Calculations on a neutral Nb-site vacancy in ScNbGe in No. 129 (Nb-rich limit) with r2SCAN meta-GGA yield a formation energy of 2.19 eV. Calculations on Pd9Tl2Sb in No. 107 with r2SCAN meta-GGA yield a formation energy of -0.28 eV per atom. With r2SCAN meta-GGA, we obtain for La2Co2Ge2C in No. 12 a formation energy of -0.57 eV per atom. Calculations on Nb3W2Mo4 in No. 164 with r2SCAN meta-GGA yield a net magnetic moment of 0.00 μB per atom. Calculations on Er2FeGa8 (113) in No. 123 with r2SCAN meta-GGA yield a work function of 4.26 eV. With HSE06 hybrid DFT, we obtain for MgCl6 in P-1 a calculated least direct gap of 3.86 eV. With r2SCAN+rVV10, we obtain for PbFCl-type BaClF a net magnetic moment of 0.00 μB per atom. In the lab, NaZnPO4 (P21/c) shows a volume of 12.75 Å³/atom (diffraction). Calculations on NaZnPO4 in No. 14 with r2SCAN+rVV10 yield a volume of 13.4 Å³ per atom. With PET-MAD, by classical dynamics at 300 K, we obtain for ZrSi2 in Cmcm (temperature: 1600) a linear thermal expansion at 300 K in dynamics under a universal potential of 11.0 10⁻⁶/K. Calculations on Ca2Zn2Te in No. 166 (NM calculation) with r2SCAN meta-GGA yield a volume of 25.8 Å³ per atom. With r2SCAN meta-GGA, we obtain for ScTiN2 (001) in No. 141 a surface energy of 1.44 J/m². Calculations on Lu2Co2P2N in No. 12 with r2SCAN meta-GGA yield a volume of 13.6 Å³ per atom. Calculations on Ti9C2N4 in No. 165 with DFT (PBEsol) yield a formation energy of -1.34 eV per atom. With r2SCAN meta-GGA, we obtain for La2PdCu5 in No. 63 a density of 7.90 g/cm³, an energy above competing phases of 46 meV/atom, a cohesive energy of 4.20 eV/atom and a states at Fermi level of 0.52 per eV per atom. With r2SCAN meta-GGA, we obtain for Sr16Nb7SbO24N8 in Amm2 a net magnetic moment of 0.00 μB per atom. With HSE06 hybrid DFT, we obtain for AgIn3As2Se2 in No. 115 a calculated least direct gap of 0.47 eV, a density of 5.56 g/cm³ and an energy above competing phases of 8 meV/atom. Calculations on Y2Sc3Rh2 in No. 12 with r2SCAN meta-GGA yield a shear modulus of 27 GPa and a Young's modulus of 71 GPa. With r2SCAN meta-GGA, we obtain for Ba4Y2Cu6NiO15 in No. 38 a density of 6.28 g/cm³, an energy above competing phases of 17 meV/atom, a cohesive energy of 5.10 eV/atom and a states at Fermi level of 0.19 per eV per atom. With r2SCAN+rVV10, we obtain for ordered InAs0.75P0.25 in No. 215 a volume of 27.4 Å³ per atom. With r2SCAN+rVV10, we obtain for Na6ZnZr3Si2O8(PO4)4 in No. 1 a bulk modulus of 79 GPa. With r2SCAN meta-GGA, we obtain for a single barium impurity atom in ordered Hf0.25Zr0.75C in No. 221 a heat of solution of Ba of 6.85 eV, a heat of solution of Ba at saturation of 7.07 eV and a change of volume by one atom of Ba of 16.3 Å³. Calculations on NiVO4 in No. 12 with r2SCANh yield a formation energy of -1.90 eV per atom. Calculations on La2AgIn8 (112) in No. 123 with r2SCAN meta-GGA yield a work function of 3.75 eV. With r2SCAN meta-GGA, we obtain for Zr2AlSi2 in Immm a bulk modulus of 140 GPa. With r2SCAN+U, we obtain for Ba7SnW16O48 in No. 8 (remark: the magnetic order is undecided) a largest atomic moment of 0.45 μB, a magnetisation of 0.17 T and a lead of parallel spins over the best other order of 0.0 meV per magnetic atom. With r2SCAN+rVV10, we obtain for ordered Sn0.5Ge0.5Se in No. 26 a binding energy of a hydrogen-like donor of 5.6 meV, an orbital radius of a hydrogen-like donor of 46.2 Å and a static permittivity that screens a point charge of 27.6. Calculations on MgZr2O5 in Cmcm with the study of doping limits (r2SCAN, against HSE06's band edges) yield a n-type doping limit below the conduction-band bottom of 0.56 eV and a p-type doping limit above the valence-band top of 2.28 eV. With r2SCAN+D4, we obtain for orthorhombic BiSbSe3 a density of 6.66 g/cm³ and an energy above competing phases of 6 meV/atom. With HSE06 hybrid DFT, we obtain for CuScTeS in No. 156 a calculated least direct gap of 1.58 eV. With r2SCAN meta-GGA, we obtain for a Pd interstitial defect in β-Ga2Se3 (remark: with the framework broken) a binding energy of one added Pd atom of -0.72 eV. With r2SCAN+rVV10, we obtain for InSb3Se6 (001) in No. 11 a surface energy of 0.21 J/m². In the lab, S (Fddd) shows a band gap of 2.6 eV (300 K). Calculations on S in No. 154 with DD-RSH-CAM yield a calculated band gap of 3.51 eV.